Computed values

| Formula | Symmetry | System | Method | Remark | Result | measured |
|---|---|---|---|---|---|---|
| rhombohedral Mg2O6SbY | R3 | - | PBEsol | without LO-TO splitting | maximum zone-center phonon frequency (no LO-TO splitting) 683 cm⁻¹ | - |
| orthorhombic Al2CrRu3 | Cmmm | - | PBEsol+DMFT | - | maximum PM-phase persistent d-shell moment 0.772 Bohr magnetons; maximum instantaneous local moment of a d shell 2.101 Bohr magnetons; quasiparticle mass renormalisation 1.421 | - |
| triclinic C20H16Br4FeS8Se8 | P-1 | biaxially strained by -2.4% in the (010) plane | r2SCAN | - | D(E) averaged from about 0.4 eV below to about 0.4 eV above EF 0.108 states/eV per atom; spin polarisation near the Fermi level -37.45 %; max. atomic spin moment ms 3.793 Bohr magnetons | - |
| rhombohedral CaSbSe3 | R-3 | cell parameters taken from CaSbS3 | r2SCAN+D3(BJ) | - | harmonic mean of the directional hole effective masses 1.014 m0 | - |
| tetragonal Al3Co2Fe | I4/mmm | 56% unlike-species pairs, I4/mmm ordering | HSE06 | - | calculated E_gap 0.00 eV | - |
| CaIrO3-type Fe2O3 | - | +2.4% biaxial strain in (010), no Poisson relaxation | rigid-ion Morse (force field) | - | energy relative to the unstrained structure 17.63 meV/atom; direction-averaged in-plane stress σip (positive for tension) 12.46 GPa | - |
| tetragonal Co3Si5W | I-4m2 | - | PBEsol | without LO-TO splitting | maximum zone-center phonon frequency (no LO-TO splitting) 421 cm⁻¹ | - |
| Sn3SSe2Te3 | P3m1 | - | HSE06 | doubtful: it includes the strain energy of another functional's geometry | formation energy -0.19 eV/atom | - |
| Co2Al2Pb | P-3m1 | - | WC | - | D(E) averaged from about 0.2 eV below to about 0.2 eV above EF 0.713 states/eV per atom | - |
| rhombohedral Ba2Ni3Pt | R-3m | +2% [0001] uniaxial strain | r2SCAN+SOC | - | D(E) averaged from about 0.2 eV below to about 0.2 eV above EF 0.497 states/eV per atom; energy relative to the unstrained structure 1.712 meV/atom; uniaxial stress (tension positive) 1.427 GPa | - |
| orthorhombic Cu3Mo4 | Fmmm | - | MACE-MPA-0 (machine-learned potential) | - | atomic volume 14.3 A^3/atom | - |
| orthorhombic Ag3La4Rh | Pmm2 | - | PBEsol | - | formation energy -0.34 eV/atom | - |
| trigonal Ba3NaO9Ta2 | P-3m1 | - | LDA | doubtful: it includes the strain energy of another functional's geometry | formation energy -3.24 eV/atom | - |
| tetragonal Te4Ti5 | I4/m | under an applied pressure of 1.5 GPa | LDA | - | atomic volume 20.1 A^3/atom | Te4Ti5 (I4/m) at ambient pressure: volume = 21.65 Å³/atom (diffraction) |
| tetragonal Al3As2P | I-4m2 | - | LAK | - | harmonic mean of the directional hole effective masses 0.316 m0 | - |
| Pt2Cu3Au3 | P2/m | P2/m order with 53% unlike pairs | PBEsol | - | atomic volume 14.8 A^3/atom | - |
| triclinic C46H54Si2 | P-1 | under an applied pressure of 2 GPa | PET-MAD-S 1.6+D3(BJ) (machine-learned potential) | - | atomic volume 8.2 A^3/atom | C46H54Si2 (P-1) at ambient pressure: volume = 9.48 Å³/atom (123 K, diffraction) |
| monoclinic Pt2S2SeSn | C2/m | - | HSE06 | - | formation energy -0.49 eV/atom | - |
| monoclinic SSeW | Cm | - | r2SCAN+D3(BJ) | - | mass per unit volume 8.451 g/cc; average distance from each atom to its closest neighbor 2.443 Å; unit cell dimension a 12.94 Å; b-axis lattice constant 3.236 Å; lattice parameter c 9.794 Å; angle β between the conventional lattice vectors a and c 122.0 ° | - |
| rhombohedral BeCd3S2Te2 | R3m | - | SG4 | - | min. optical phonon freq. at Γ (imag. as negative) 20.08 cm⁻¹ | - |
| triclinic C5H4N2O3S2 | P-1 | - | CAM-B3LYP | - | calculated minimum direct band gap 6.234 eV | - |
| trigonal Ir3Mo4Ni3 | P3m1 | - | optPBE-vdW | - | magnetic moment 0.05 μB per atom | - |
| BiSbS3 | - | sheet | PBEsol | - | EA 5.21 eV | - |
| rhombohedral Ga2Se6Zn3 | R3 | - | r2SCAN | - | atomic volume 23.9 A^3/atom | - |